Simulation summary

formula & space group & case & functional & remark & result & expt. \\
\hline
ScAl$_{2}$CNO & R$\bar{3}$m & -1.5% uniaxial strain along [11-20] & PBEsol & - & V/N 11 Å³ per atom & - \\
BaMg$_{2}$P$_{2}$O$_{8}$ & R$\bar{3}$ & - & PBEsol & - & V/N 12 Å³ per atom & - \\
CoPdSn$_{2}$ & P$\bar{3}$m1 & on the lattice of CoCuSn2 & r2SCAN & - & average nearest-neighbour interatomic distance 2.555 Å; mean distance between the palladium site and the 8 closest atoms 2.661 Å & - \\
KCaBiI$_{6}$ & P312 & - & DD-RSH-CAM & - & calculated direct band gap 4.578 eV & - \\
NaAg$_{2}$ScCl$_{6}$ & R$\bar{3}$ & -2% uniaxial strain along [1-100] & PBEsol & - & lowest q = 0 optical phonon frequency ν$_{opt}$ (minus sign if imaginary) 36.96 1/cm; ε$_{∞}$ (isotropic average) 3.916; zero-frequency electronic refractive index (directional average) 1.979 & - \\
AlTi$_{5}$ & P$\bar{6}$m2 & at 10 GPa & MACE-MPA-0 (machine-learned potential) & without LO-TO splitting & highest optical phonon frequency at Γ 313 1/cm & - \\
In2AlGaP3As & Cm & +0.5% biaxial strain in the (010) plane & HSE06 & - & calculated direct band gap 1.693 eV & - \\
Bi2WO6 & Aea2 & at 2 GPa & r2SCAN & doubtful: two programs disagree under PBEsol & calculated direct band gap 2.359 eV & - \\
Y$_{2}$ScAlO$_{6}$ & C2/m & - & r2SCAN & - & V/N 11 Å³ per atom & - \\
Hf3C2N & P-3m1 & - & r2SCAN+SOC & - & V/N 12 Å³ per atom & - \\
AuBS$_{2}$ & P2$_{1}$ & - & SCAN0 & - & calculated energy gap 2.3 eV & - \\
rocksalt BaO & - & +1% biaxial strain in the (001) plane & rigid-ion Morse (force field) & without LO-TO splitting & highest optical phonon frequency at Γ 280 1/cm & unstrained BaO (Fm-3m): highest zone-centre phonon = 146 cm⁻¹ (infrared TO mode) \\
MnGa$_{4}$ & Im$\bar{3}$m & -1% biaxial strain in the (111) plane & rMS-RPBEl & - & electronic density of states near the Fermi level (within about 0.4 eV) 0.266 states/eV per atom; maximum atom-resolved spin moment 1.509 μB & unstrained MnGa4 (cubic PtHg4 type, Im-3m): ordered moment = 0.8 μB (for Mn, 1.5 K, neutron powder diffraction) \\
Sn2Ge5C & Cmm2 & - & MS2 & doubtful: it includes the strain energy of another functional's geometry & formation energy 0.4 eV atom⁻¹ & - \\
MgHfF$_{6}$ & Fm$\bar{3}$m & - & LDA & - & formation energy -3.9 eV atom⁻¹ & - \\
CdZn$_{2}$Te$_{3}$ & P31m & - & OFR2 & - & calculated energy gap 1.1 eV & - \\
VCl$_{2}$ & C2/m & +3% shear strain between [010] and [001] & HSE06+D3(BJ) & - & maximum zone-centre vibrational frequency of the computational cell 324.4 1/cm; maximum atom-resolved spin moment 2.596 μB; ΔE vs. the undeformed cell 0.567 meV per atom; shearing stress 0.293 GPa & - \\
MnCoPtNi & Pmmm & +1.5% biaxial strain in the (001) plane & r2SCAN & - & V/N 13 Å³ per atom & - \\
CaLa2Ir & R3m & at 6 GPa & r2SCAN & - & unit-cell parameter a 4.065 Å; c-axis lattice parameter 26.12 Å; density 6.798 g cm⁻³; average nearest-neighbour interatomic distance 3.002 Å; smallest first-neighbour distance of iridium 2.788 Å; longest Ir–neighbour distance in the first coordination sphere 2.812 Å & - \\
ZnIn$_{4}$As$_{4}$Se & R3m & - & PET-MAD-S 1.6 (machine-learned potential) & without LO-TO splitting & highest optical phonon frequency at Γ 252 1/cm & - \\
ZrMoS4 & R3m & - & LDA & doubtful: it includes the strain energy of another functional's geometry & formation energy -1.2 eV atom⁻¹ & - \\
Co4Rh & I4/m & - & WC & - & electronic density of states near the Fermi level (within about 0.2 eV) 1.257 states/eV per atom; spin polarization around the Fermi energy -62.47 %; maximum atom-resolved spin moment 1.791 μB & - \\
GaAl2BP4 & R3m & -2.4% biaxial strain in the (0001) plane & GFN1-xTB (tight binding) & - & ΔE vs. the undeformed cell 12.75 meV per atom; mean in-plane stress σ$_{∥}$ (positive = tensile) -4.564 GPa & - \\
Sc$_{2}$FePd & P4/mmm & - & PBEsol & - & electronic density of states near the Fermi level (within about 0.4 eV) 0.496 states/eV per atom; maximum zone-centre vibrational frequency of the computational cell 327.0 1/cm & - \\
Na$_{3}$AsSe$_{4}$ & I$\bar{4}$3m & on the lattice of Na3PSe4 & ωB97X & - & calculated energy gap 6.2 eV & - \\
MgRhNi$_{2}$C & P4/mmm & - & LDA (VWN) & - & calculated energy gap 0.0 eV & - \\
LiCa$_{4}$B$_{3}$N$_{6}$ & Im$\bar{3}$m & - & r2SCAN & without LO-TO splitting & highest optical phonon frequency at Γ 1763 1/cm & - \\
Na2K3RbAs2 & P3m1 & - & LDA & - & V/N 31 Å³ per atom & - \\
VWMoSi6 & Fmm2 & - & PBEsol & - & electronic density of states near the Fermi level (within about 0.2 eV) 0.331 states/eV per atom; Voigt–Reuss–Hill shear modulus 168.7 GPa; Young's modulus E in the Hill approximation 400.0 GPa; ν$_{VRH}$ 0.185; longitudinal wave velocity of the polycrystalline aggregate 7.875 km/s; shear sound speed (polycrystalline) 4.894 km/s & - \\
IrPd$_{3}$Al$_{4}$ & P4/mmm & - & MACE-MPA-0 (machine-learned potential) & - & bulk modulus K 170 GPa & - \\
Y$_{3}$Fe$_{2}$Hg & P4/mmm & - & PET-OMat-S (machine-learned potential) & not the ground state & V/N 21 Å³ per atom & - \\
Sc4Ga3N7 & Immm & - & PET-OMat-S+D3(BJ) (machine-learned potential) & - & V/N 11 Å³ per atom & - \\